First-principles data

Cs3RbSe2 (space group P-4m2) was studied in HSE, where its calculated band gap equals 2.56 eV.

OF2 (space group I41/amd) (at 2 GPa) was studied in DD-r2SCANH, where its calculated band gap equals 11.24 eV.

Within HSE06+D3(BJ), TaWS2Se2 (space group P3m1, no. 156) ((0001)-plane biaxial strain: +2%) is found to have a calculated band gap of 0.00 eV.

In the lab, Cd0.25Zn0.75O (alloy, P63mc) shows a band gap of 2.46 eV (film, near-band-edge luminescence). Within DD-r2SCANH, ordered Cd0.25Zn0.75O (space group R3m, no. 160) (at a pressure of 3 GPa) is found to have a calculated band gap of 2.13 eV.